Calculated properties

trigonal Sc2Te (space group P-3m1) | HSE06 | density of states N(E) averaged over approximately E_F ± 0.2 eV: 0.712 states/eV per atom
C20Cl14N4 (space group P-1), at 3 GPa | LDA | V/N: 14 A^3/atom
orthorhombic Co2GeMoSi2Ti3 (space group Ima2) | r²SCAN | mass per unit volume: 6.548 g/cm³ | mean nearest-neighbour distance: 2.416 Å | lattice parameter a: 6.902 Å | b-axis length: 10.86 Å | unit cell dimension c: 6.580 Å
Ba2ZnMoO6 (space group Fm-3m) | LDA | V/N: 13 A^3/atom
trigonal HgPbSeTe (space group P3m1), cell parameters taken from CdHgSeTe | HSE06 | calculated minimum direct band gap: 0.612 eV
trigonal BaCa2CuO8Si2 (space group P-3m1) | LDA+U | total magnetic moment per atom: 0.1 Bohr magnetons per atom
hexagonal AlC2Cr2Ti (space group P6_3/mmc), +1.12% [11-20]/[0001] shear strain | HSE06 | total magnetic moment per atom: 0.7 Bohr magnetons per atom
orthorhombic FeMn (space group Cmmm) | MEAM (force field) | modulus of rigidity (Hill average): 44.05 GPa | Young's modulus E in the Hill approximation: 120.1 GPa | Poisson's ratio (Voigt–Reuss–Hill average): 0.363 | polycrystalline P-wave velocity: 5.194 km s⁻¹ | shear sound speed (polycrystalline): 2.409 km s⁻¹ | Debye temperature Θ_D from the average sound velocity: 351.7 K
AgAlS2 (space group P3m1), -1% uniaxial strain along [11-20] | AM05 | calculated minimum direct band gap: 1.905 eV [measured: AgAlS2 (I-42d): band gap 3.19 eV (the energy of the direct band-edge exciton, at 300 K, by thermoreflectance spectroscopy, on a single crystal)]
triclinic C46H26Br6N8O12 (space group P-1) | HSE06+D3(BJ) | calculated band gap: 2.3 eV
rhombohedral Pb2SSe (space group R-3m) | revTPSS (remark: doubtful: it includes the strain energy of another functional's geometry) | ΔE (vs. Pmn21 phase): -8.28 meV/atom
cubic CoCuV6 (space group Pm-3) | rev-vdW-DF2 (remark: doubtful: the average over energy may be far from the value at the Fermi level itself, and can even change the other way) | density of states N(E) averaged over approximately E_F ± 0.2 eV: 1.109 states/eV per atom